Simulation summary

YFe<sub>2</sub>Ge<sub>2</sub> (I4/mmm) by revTPSS → maximum local magnetic moment 1.57 μB, magnetization 0.00 T, unsigned degree of spin polarisation at E<sub>F</sub> 0.00 %, energy gain of the FM state over the most stable alternative spin configuration -21 meV per magnetic atom
double perovskite La<sub>2</sub>NiMnO<sub>6</sub> (P2<sub>1</sub>/c) by r²SCAN → maximum local magnetic moment 2.63 μB, magnetization 0.50 T, energy gain of the FM state over the most stable alternative spin configuration 28 meV per magnetic atom [measured: saturation moment per atom = 0.425 μB (B-site ordered monoclinic double perovskite, ceramic, 10 K, SQUID-VSM magnetometry); La2NiMnO6 (double perovskite): ordered moment = 3 μB (ceramic, for Mn, neutron diffraction)]
UNi4Cu (F-43m) by r²SCAN → maximum local magnetic moment 1.43 μB, magnetization 0.12 T, unsigned degree of spin polarisation at E<sub>F</sub> 62 %
Sr<sub>2</sub>GdBiO<sub>6</sub> (P2<sub>1</sub>/c) by r²SCAN (remark: the magnetic order is undecided) → maximum local magnetic moment 6.84 μB, magnetization 0.00 T, energy gain of the FM state over the most stable alternative spin configuration 0.0 meV per magnetic atom
Fe<sub>5</sub>Al<sub>2</sub>Si (I4/mmm) by r²SCAN → maximum local magnetic moment 2.71 μB, magnetization 0.00 T, unsigned degree of spin polarisation at E<sub>F</sub> 0.00 %, energy gain of the FM state over the most stable alternative spin configuration -17 meV per magnetic atom
Sc<sub>6</sub>In<sub>2</sub>O (Fm-3m) by r²SCAN → maximum local magnetic moment 0.30 μB, magnetization 0.24 T, unsigned degree of spin polarisation at E<sub>F</sub> 74 %, energy gain of the FM state over the most stable alternative spin configuration 18 meV per magnetic atom
PuNiIn<sub>5</sub> (P4/mmm) by r²SCAN → maximum local magnetic moment 5.26 μB, magnetization 0.00 T, unsigned degree of spin polarisation at E<sub>F</sub> 0.00 %, energy gain of the FM state over the most stable alternative spin configuration -138 meV per magnetic atom
VS4I (P-1) by r²SCAN+rVV10 → maximum local magnetic moment 0.64 μB, magnetization 0.00 T, unsigned degree of spin polarisation at E<sub>F</sub> 0.00 %, energy gain of the FM state over the most stable alternative spin configuration -32 meV per magnetic atom